compound; space group; case; method; result; lab value
ZrNCl; -; 2D sheet; DFT (PBEsol); "lattice parameter along the a axis 3.510 Å; b 4.116 Å; mean nearest-neighbour distance 2.287 Å; thickness excluding van der Waals radii 5.614 Å; minimum first-shell coordination distance d_min of N 2.131 Å; longest N bond length in the first coordination shell 2.136 Å"; -
CsPbIClBr; Pmmm; -; DFT (PBEsol); "lattice parameter along the a axis 5.607 Å; b 5.907 Å; lattice parameter c 6.300 Å; D_calc 4.635 g cm⁻³; mean nearest-neighbour distance 3.157 Å"; -
GaAlNP; P3m1; -; DFT (PBEsol); "lattice parameter along the a axis 3.500 Å; lattice parameter c 5.818 Å; D_calc 3.811 g cm⁻³; mean nearest-neighbour distance 2.035 Å"; -
CsSnCl2Br; P4/mmm; +2% biaxial strain in the (001) plane; DFT (r2SCAN); "lattice parameter along the a axis 5.680 Å; lattice parameter c 5.824 Å; D_calc 3.556 g cm⁻³; mean nearest-neighbour distance 3.090 Å; minimum first-shell coordination distance d_min of Br 2.912 Å; longest Br bond length in the first coordination shell 2.912 Å"; -
Ba3Sn2Te7; I4/mmm; at p = 2 GPa; DFT (PBEsol); "lattice parameter along the a axis 5.446 Å; lattice parameter c 27.73 Å; D_calc 6.229 g cm⁻³; mean nearest-neighbour distance 2.976 Å"; -
SiSn; P-6m2; -; DFT (PBE); "lattice parameter along the a axis 4.218 Å; lattice parameter c 14.30 Å; D_calc 4.424 g cm⁻³; mean nearest-neighbour distance 2.574 Å"; -
α-Mg3Sb2; -; biaxially strained by -2.25% in the (0001) plane; DFT (r2SCAN); "lattice parameter along the a axis 4.465 Å; lattice parameter c 7.325 Å; D_calc 4.155 g cm⁻³; mean nearest-neighbour distance 2.838 Å; minimum first-shell coordination distance d_min of Sb 2.780 Å; longest Sb bond length in the first coordination shell 3.070 Å"; unstrained Mg3Sb2 (α, P-3m1): a = 4.568, c = 7.229 Å, density 4.01 g/cm³ (calculated from X-ray cell)
HfTiBN; R3m; biaxially strained by -0.5% in the (0001) plane; DFT (PBE); "lattice parameter along the a axis 3.175 Å; lattice parameter c 15.97 Å; D_calc 8.979 g cm⁻³; mean nearest-neighbour distance 2.235 Å; minimum first-shell coordination distance d_min of Ti 2.219 Å; longest Ti bond length in the first coordination shell 2.242 Å"; -
Ca6As2Cl3Br3; P-4m2; -; DFT (PBEsol); "lattice parameter along the a axis 5.781 Å; lattice parameter c 11.55 Å; D_calc 3.168 g cm⁻³; mean nearest-neighbour distance 2.852 Å"; -
rhombohedral BaTiO3; R3m; at p = 12 GPa; DFT (PBE); "lattice parameter along the a axis 5.588 Å; lattice parameter c 6.849 Å; D_calc 6.273 g cm⁻³; mean nearest-neighbour distance 2.085 Å; longest Ba bond length in the first coordination shell 2.829 Å; dilatation ΔV/V -8.811 %"; "BaTiO3 (R3m) at ambient pressure: a = 5.656, c = 6.953 Å (diffraction); BaTiO3 (perovskite, P4mm) at ambient pressure: density 6.02 g/cm³"
SiGeO4; P2_1; biaxially strained by -1.5% in the (001) plane; DFT (PBE); "lattice parameter along the a axis 4.965 Å; b 8.408 Å; lattice parameter c 5.160 Å; D_calc 2.897 g cm⁻³; mean nearest-neighbour distance 1.646 Å; minimum first-shell coordination distance d_min of Si 1.614 Å"; -
ZrTi3O8; C222; -; DFT (PBE); "lattice parameter along the a axis 5.444 Å; b 10.02 Å; lattice parameter c 5.451 Å; D_calc 4.053 g cm⁻³; mean nearest-neighbour distance 1.954 Å; minimum first-shell coordination distance d_min of Zr 2.059 Å"; -